Calculated properties

ZrTiSeTe3 in Pm by rVV10 → enthalpy of formation -0.84 eV/atom
tetragonal AgYS2(001) slab in P-42_1m, 12.2 Å thick film by r2SCAN → computed bandgap energy 2.15 eV
monoclinic Zn7CdSeTe7 in Pm by HSE06 → computed largest energy gap near the Fermi level 1.717 eV, computed highest occupied to lowest unoccupied eigenvalue gap 1.717 eV
trigonal In4P2AsSb(11-20) slab in P3m1, 8.6 Å thick film by HISS (remark: doubtful: it includes the strain energy of another functional's geometry) → surface energy per unit area 0.48 J/m²
triclinic PdB11Si4 in P1, short dopant–dopant distance by HSE06 → computed largest energy gap near the Fermi level 0.949 eV, computed highest occupied to lowest unoccupied eigenvalue gap 0.949 eV
Hf3TiNi4Ga2Bi2 in C2 by SevenNet-l3i5 (machine-learned potential) → compression modulus 122 GPa
A15 V3As in Pm-3n, substitutional W on the vanadium site (W_V), 1 in every 24 substituted by PBEsol (remark: doubtful) → substitution energy E_sub 0.77 eV
orthorhombic In2Ag2Ba in Cmme, substitutional Zr on the Ba site (Zr_Ba), 1 in every 6 substituted by r2SCAN (remark: doubtful: the cell's symmetry or starting geometry may have kept it from a lower structure) → mean dopant–neighbour distance over the 16 closest atoms 3.663 Å
monoclinic As2S2Se in P2_1/c by GLLB-SC (remark: doubtful) → harmonic mean of the directional hole effective masses 0.920 m_0
triclinic Mn3Rb2O4 in P-1 by PBEsol+U (remark: not the ground state) → maximum spin magnetic moment on a single atom 4.669 Bohr magnetons
shandite (Pb2Ni3S2), substitutional Ga on the Ni site (Ga_Ni), 1 in every 12 substituted by r2SCAN (remark: doubtful) → substitution energy E_sub 1.21 eV
hexagonal In5Ba3 in P6_3/mmc, neutral In-site vacancy (V_In) (10-fold site), 32-atom supercell by PBEsol → density of electronic states g(E) within roughly 0.4 eV on either side of the Fermi level 0.599 states/eV per atom
T2-Ta5B2Si in I4/mcm, neutral Ta-site vacancy (V_Ta) (4-fold site), 32-atom supercell by HSE06 → density of electronic states g(E) within roughly 0.4 eV on either side of the Fermi level 0.226 states/eV per atom
tetragonal Ti4LaBa3O12 in P4/mmm, substitutional Cs on the Ba site (Cs_Ba) (site 2 of 3), 1 in every 6 substituted by HSE06 (remark: doubtful: it includes the strain energy of another functional's geometry) → substitution energy E_sub 3.23 eV
hexagonal Sn2Rh3Ca in P6mm, neutral Sn antisite on the Rh site (Sn_Rh), 36-atom supercell by r2SCAN → average nearest-neighbor outward relaxation at the defect site 0.078 Å, largest host-atom relaxation distance 0.464 Å
BaTi4S8 in R-3m, Se substituting for S (site 1 of 2), 12.5% Se by WC → density of electronic states g(E) within roughly 0.4 eV on either side of the Fermi level 0.545 states/eV per atom
monoclinic Sc3LuGe4 in Cm by SOGGA → density of electronic states g(E) within roughly 0.4 eV on either side of the Fermi level 0.487 states/eV per atom, energy of mixing ΔE_mix (reference states: ScGe and LuGe, both in space group Cmcm) 7.190 meV/atom
tetragonal Ga3CuBa in I4mm, neutral O at an interstitial site (O_i), 25-atom supercell, elemental reference states by HSE06 (remark: doubtful: it includes the strain energy of another functional's geometry) → formation energy E_f -2.27 eV
tetragonal Fe4YAs2 in P4_2/mnm, substitutional P on the As site (P_As), 1 in every 8 substituted by PBEsol+DMFT → largest persistent d-electron local moment in the paramagnet 1.561 Bohr magnetons, largest instantaneous d-shell magnetic moment 2.266 Bohr magnetons
NbSe2 in P63/mmc, Pd substituting for Nb (site 2 of 2), 1 in 16 by rev-vdW-DF2 (remark: doubtful: the cells may differ in a second way, such as a distortion that only some of them made, so their differences needn't come from the stated change) → density of electronic states g(E) within roughly 0.4 eV on either side of the Fermi level 0.519 states/eV per atom
tetragonal Al4Co3Mn in P4/mmm, neutral Mn antisite on the Co site (Mn_Co) (site 1 of 2), 32-atom supercell by r2SCAN (remark: doubtful) → average nearest-neighbor outward relaxation at the defect site 0.070 Å, largest host-atom relaxation distance 0.070 Å
rhombohedral ZrTiCN in R3m, substitutional Se on the N site (Se_N), 1 in every 7 substituted by BLYP → density of electronic states g(E) within roughly 0.4 eV on either side of the Fermi level 0.330 states/eV per atom
trigonal Au4Y2Mg3 in P-3m1 by PBEsol → lowest optical phonon frequency at Γ (imaginary shown as negative) 28.18 cm-1
rhombohedral BiCd2YO6 in R3, substitutional Ti on the Bi site (Ti_Bi), 1 in every 4 substituted by r2SCAN → total spin magnetic moment of the cell 1 Bohr magnetons, maximum spin magnetic moment on a single atom 0.206 Bohr magnetons
CuIn2AsSe2 in I-4m2, (100) surface, 4.2 Å film by AM05 → CBM depth below vacuum 4.08 eV
tetragonal AgBO2(110) slab in I-42d, 14.8 Å thick film by r2SCAN → surface energy per unit area 0.38 J/m²
hexagonal Laves phase V2Zr by SOGGA → density of electronic states g(E) within roughly 0.4 eV on either side of the Fermi level 1.687 states/eV per atom
monoclinic Ba2CN2I2 in C2/m by PET-OMAD-S (machine-learned potential) → volume per atom 28.9 Å^3/atom
rhombohedral double perovskite TaBiBa2O6, neutral O-site vacancy (V_O), 40-atom supercell by DD-RSH-CAM → computed largest energy gap near the Fermi level 2.917 eV, computed highest occupied to lowest unoccupied eigenvalue gap 2.917 eV; vs experimental value: TaBiBa2O6 (R-3): band gap = 3.2 eV (film, 40 nm, optical absorption)
tetragonal AlZn2CaSi(100) slab in I-4m2, 8.0 Å thick film by PBEsol → surface energy per unit area 1.01 J/m²
pyrochlore Zr2Lu2O7 by MACE-MPA-0 (machine-learned potential) → compression modulus 166 GPa
hexagonal TiZrAs2(11-20) slab in P6_3mc, 7.4 Å thick film by HSE06 → density of electronic states g(E) within roughly 0.2 eV on either side of the Fermi level 0.508 states/eV per atom